First-principles data

SrSnSe2 (R-3m) / HSE06@PBE / theoretical minimum direct energy gap 1.618 eV
CaPb3I8 (P-3m1), 2D sheet, layer count 2 / HSE06@PBE / theoretical minimum direct energy gap 3.549 eV
wurtzite ZnTe (P63mc), (10-10) surface, 14.8 Å film / PBE+D4 / theoretical minimum direct energy gap 1.641 eV; vs observed: ZnTe (P63mc): band gap = 2.3 eV (nanostructure, micro-photoluminescence of single nanowires at room temperature)
brucite MgH2O2, 2D sheet, layer number N = 1 / r²SCAN+D4 / theoretical minimum direct energy gap 4.080 eV
CsCl-type CsAu, (110) face, film 6.2 angstroms in thickness / HSE06@PBE / theoretical minimum direct energy gap 2.223 eV
ordered In0.5Al0.5P0.5As0.5 (R3m), (11-20) face, film 10.1 angstroms in thickness / hybrid DFT (HSE06) / theoretical minimum direct energy gap 1.995 eV
ilmenite-type ZnSnO3, (0001) face, film 14.3 angstroms in thickness / DFT-PBE / theoretical minimum direct energy gap 1.741 eV; vs observed: bulk ZnSnO3 (R-3): band gap = 3.7 eV (powder, optical absorption)
ordered Hf0.5Ti0.5O2 (P2/c), (001) face, film 5.1 angstroms in thickness / PBEsol0 / theoretical minimum direct energy gap 5.199 eV
InTaS2Se2 (Pm), sheet, 3 layers / PBE+D3(BJ) (remark: doubtful: the gap is so narrow that the bands may be crossed or inverted) / theoretical minimum direct energy gap 0.050 eV
elpasolite (K2NaAlF6), (110) face, film 5.7 angstroms in thickness / DFT-PBEsol / theoretical minimum direct energy gap 5.496 eV
AlCl3 (C2/m), sheet, 1 layer / PBE0@PBE / theoretical minimum direct energy gap 7.803 eV
ordered Cd0.2Zn0.8Se (R3m), (11-20) face, film 4.0 angstroms in thickness / SCAN / theoretical minimum direct energy gap 2.637 eV; vs observed: Cd0.2Zn0.8Se (alloy, zincblende, F-43m): band gap = 2.37 eV (film, 300 K, spectroscopic ellipsometry)
ordered W0.5Mo0.5STe (Cm), 2D sheet, layer number N = 1 / DFT (LDA) / theoretical minimum direct energy gap 1.127 eV
TiO2(B) (C2/m) / DFT (LDA) / theoretical minimum direct energy gap 3.031 eV; vs observed: TiO2 (anatase, I41/amd): smallest direct gap = 3.98 eV (experiment quoted from earlier work)
rock-salt MgS (Fm-3m) / HSE06@PBE / theoretical minimum direct energy gap 4.954 eV
LaI3 (R-3), sheet, 1 layer / PBE+D4 / theoretical minimum direct energy gap 3.156 eV
W2Se3Te (Pmn21), sheet, 2 layers / DFT (LDA) / theoretical minimum direct energy gap 1.041 eV
pyrite-type ZnSe2, (110) face, film 4.5 angstroms in thickness / HSE06@PBE / theoretical minimum direct energy gap 2.154 eV
WMoS4 (Pm), sheet, 3 layers / HSE06@PBE / theoretical minimum direct energy gap 2.081 eV; vs observed: bulk WMoS4 (alloy, P63/mmc): smallest direct gap = 1.85 eV (photoluminescence)
ordered Sn0.5Ge0.5Se0.5Te0.5 (Pmc2_1), 2D sheet, layer count 2 / rev-vdW-DF2 / theoretical minimum direct energy gap 0.911 eV
theta-Al2O3, (100) face, film 5.8 angstroms in thickness / PBE+D3 / theoretical minimum direct energy gap 4.352 eV; vs observed: bulk Al2O3 (α (sapphire), R-3c): band gap = 8.8 eV
3C-SiC (F-43m), (110) surface, 7.7 Å film, hydrogen-capped / DFT-PBE / theoretical minimum direct energy gap 2.191 eV; vs observed: bulk SiC (cubic, F-43m): smallest direct gap = 6.0 eV (300 K)
Sb2Te3 (R-3m), sheet, 2 layers / hybrid DFT (HSE06) / theoretical minimum direct energy gap 0.612 eV
In2MoO6 (P4_2/mnm), (001) face, film 4.8 angstroms in thickness / DFT (r2SCAN) / theoretical minimum direct energy gap 1.650 eV